formula & symmetry & case & theory & remark & highest phonon wavenumber at q = 0 (without LO–TO splitting) [cm⁻¹] & expt. \\
\hline
zincblende HgSe & - & +1.5% biaxial strain in the (001) plane, other dimensions held & PET-OMAD-S (machine-learned potential) & without LO-TO splitting & 117 & unstrained HgSe (F-43m): highest zone-centre phonon = 132 cm⁻¹ (far-infrared reflectivity) \\
ordered Sn0.25Ge0.75 & No. 115 & +1% biaxial strain in the (100) plane & LDA & without LO-TO splitting & 260 & - \\
GaIn2Sb3 & No. 119 & - & PBE+D3(BJ) & without LO-TO splitting & 187 & - \\
orthorhombic FeSe2 & - & +3% uniaxial strain along [001] & PBEsol & doubtful; without LO-TO splitting & 319 & - \\
ZnCoSi2As2 & No. 160 & - & MACE-MPA-0 (machine-learned potential) & doubtful: it relaxed to a cell whose proportions differ from the given one's by over 8%; without LO-TO splitting & 256 & - \\
ordered Hf0.5Zr0.5O2 & No. 115 & +1.5% biaxial strain in the (001) plane & PBEsol & without LO-TO splitting & 642 & - \\
B2 GaNi & No. 221 & -1% biaxial strain in the (110) plane & SevenNet-0 (machine-learned potential) & without LO-TO splitting & 210 & - \\
TiGe & No. 216 & at 4 GPa & PET-OMAD-S (machine-learned potential) & without LO-TO splitting & 281 & - \\
In3PAs2 & No. 25 & +2% biaxial strain in the (001) plane, other dimensions held & MACE-MPA-0 (machine-learned potential) & without LO-TO splitting & 294 & - \\
LuTaO4 & P21 & - & SevenNet-0+D3(BJ) (machine-learned potential) & without LO-TO splitting & 787 & - \\
fluorite-type CuAl2 & No. 225 & - & EAM (force field) & without LO-TO splitting & 234 & - \\
AlTlLa2O6 & No. 123 & - & PET-OMat-S (machine-learned potential) & without LO-TO splitting & 816 & - \\
rocksalt ScSb & No. 225 & - & PET-OMAD-S (machine-learned potential) & without LO-TO splitting & 214 & - \\
KSbS2 & No. 166 & - & LDA & without LO-TO splitting & 258 & - \\
LuCsS2 & No. 166 & - & PBE & without LO-TO splitting & 270 & - \\
PtSn3S8 & No. 166 & - & PBE & without LO-TO splitting & 325 & - \\
WC-type NbN & P-6m2 & - & PBE & without LO-TO splitting & 521 & - \\
Si5Ge3 & P-43m & at 2 GPa & Tersoff (force field) & without LO-TO splitting & 512 & - \\
VInHg2As4 & No. 82 & - & PET-OMAD-S (machine-learned potential) & without LO-TO splitting & 324 & - \\
Sb2Se2Te & No. 166 & +3% biaxial strain in the (0001) plane & PBE+D3 & without LO-TO splitting & 179 & - \\
ordered Si0.5Ge0.5 & No. 53 & +1.5% shear strain between [100] and [010] & GFN1-xTB (tight binding) & without LO-TO splitting & 438 & Si0.5Ge0.5 (diamond-type random alloy, Fd-3m): highest zone-centre phonon = 490 cm⁻¹ (film, 300 K, Raman scattering) \\
cubic TiCaO3 & No. 221 & - & WC & without LO-TO splitting & 602 & - \\
PbCdLi2 & No. 225 & - & PBEsol & without LO-TO splitting & 290 & - \\
NbGe & F-43m & - & rev-vdW-DF2 & without LO-TO splitting & 250 & - \\